At the PBE level, In substituting for Mg (site 2 of 2) in Mg3Zn2O5 (R-3m) (1 in 12) shows a cell length a of 3.069 angstrom, a cell parameter along the c axis of 37.49 angstrom, an average distance from the dopant site to its 6 nearest neighbors of 2.205 angstrom and a ΔV_atom/V_atom of 3.653 %.
At the PBEsol level, the (001) surface of rock-salt ZrC (Fm-3m) (4.7 Å film) shows an average nearest-neighbor distance ⟨d_NN⟩ of 2.196 angstrom, a z_max − z_min of the slab's atomic positions of 2.198 angstrom and a smallest interatomic separation of 2.196 angstrom.
According to PBE+D3(BJ), a neutral sulfur-on-molybdenum antisite defect (site 1 of 2) in Mo2NbS3Se3 (P3m1, No. 156) (36-atom cell) (remark: doubtful) has an electronic density of states near the Fermi level (within about 0.4 eV) of 0.387 states/eV per atom.
At the MACE-MPA-0 (machine-learned potential) level, matlockite-type SrFCl (P4/nmm, No. 129) shows a volume per atom of 20.4 A^3/atom. As measured, it has a volume of 19.74 Å³/atom (diffraction).
At the PBE level, ordered Ba0.5Sr0.5Hf0.5Ti0.5O3 (Pmm2, No. 25) shows an average distance between Hf and its 6 nearest neighbours of 2.089 angstrom.
According to optB88-vdW, Mo2HfWS5Se3 (Pm, No. 6) has a volume per atom of 20.2 A^3/atom.
At the WC level, Cr2LaBO6 (R32, No. 155) shows a max. atomic spin moment m_s of 2.100 μB.
According to PBE, an atomically thin sheet of MoS2 has an E_vac − E_CBM of 4.08 eV.
At the PET-MAD-S 1.6 (machine-learned potential) level, Zn3F2Br4 (I4/mmm, No. 139) shows a volume per atom of 24.2 A^3/atom.
According to PET-OMat-S (machine-learned potential), ordered Sn0.0625Si0.3125Ge0.625 (Imm2, No. 44) has a formation energy from the elements of 0.04 eV per atom.
According to EAM (force field), the (110) surface of CoNiCu (I4mm) (8.8 Å film) has a γ_surf of 1.82 J/m2.
At the r2SCAN level, F substituting for O (next to 1 Nb and 2 V) in Nb2WVO8 (P2/m) (6.25% F) (remark: doubtful: the cells may differ in a second way, such as a distortion that only some of them made, so their differences needn't come from the stated change) shows an electronic density of states near the Fermi level (within about 0.4 eV) of 0.352 states/eV per atom, a spin polarization ratio near the Fermi energy of 18.78 %, a total magnetic moment per cell of 0.779 μB and a max. atomic spin moment m_s of 0.399 μB.
At the LDA level, an atomically thin sheet of As2Se3 (R-3m, No. 166) (2 layers) shows an E_vac − E_CBM of 4.66 eV.
According to GFN1-xTB (tight binding), a neutral Se vacancy (next to 3 W) in WMoSe4 (P-6m2) (24-atom cell) (remark: doubtful: it relaxed to a cell whose proportions differ from the given one's by over 8%) has a calculated HOMO-LUMO gap of 0.181 eV.
At the PBE level, a sheet of BeZnSi2C2S2 shows an average nearest-neighbor distance ⟨d_NN⟩ of 1.925 angstrom, a height difference Δz between the highest and lowest atoms of 3.265 angstrom, an average distance between Be and its 3 nearest neighbours of 1.845 angstrom and an average distance between Zn and its 3 nearest neighbours of 2.062 angstrom.
According to HSE06, an atomically thin sheet of PtS2 (P-3m1, No. 164) (4 layers) has a VBM depth below vacuum of 5.75 eV.